Computed values

* KNiO8Se2 in P-1, triclinic: r²SCAN+U computed minimum direct energy gap 0.85 eV
* Sr2Mn3(HPO4)2(PO4)2 in P21/c: HSE computed minimum direct energy gap 5.26 eV
* Ac2CdCl8 in C2/m: HSE computed minimum direct energy gap 5.16 eV, computed band gap with SOC 5.08 eV, computed min. direct gap (incl. SOC) 5.14 eV
* BaMn2P2 in I4/mmm, tetragonal: GW (G0W0 from r²SCAN) computed minimum direct energy gap 0.82 eV, computed band gap with SOC 0.53 eV, quasiparticle residue at the top of the valence band 0.69, QP weight at the CBM 0.74
* Cs5H4Br in C2/m: HSE computed minimum direct energy gap 3.86 eV, computed band gap with SOC 3.86 eV
* BaN2Zr in P4/nmm, tetragonal: HSE computed minimum direct energy gap 2.07 eV, computed band gap with SOC 2.01 eV; vs measured: smallest direct gap = 1.99 eV (298 K, diffuse reflectance), band gap = 1.97 eV (polycrystal, optical absorption edge)
* C19H16FeOS in P1: r²SCAN+rVV10 computed minimum direct energy gap 2.73 eV
* EuO8P2Rb3 in P-3m1, trigonal: HSE computed minimum direct energy gap 2.89 eV
* Na2O7V2Zn in P-42_1m, tetragonal: HSE computed minimum direct energy gap 4.90 eV, computed band gap with SOC 4.90 eV
* C5H11NO in Fdd2, orthorhombic: HSE computed minimum direct energy gap 6.17 eV, computed band gap with SOC 6.17 eV
* Br2Cs2I4Nb in I4/mmm, tetragonal: HSE computed minimum direct energy gap 1.44 eV
* Ca3Gd4O9 in R3, rhombohedral: HSE computed minimum direct energy gap 5.21 eV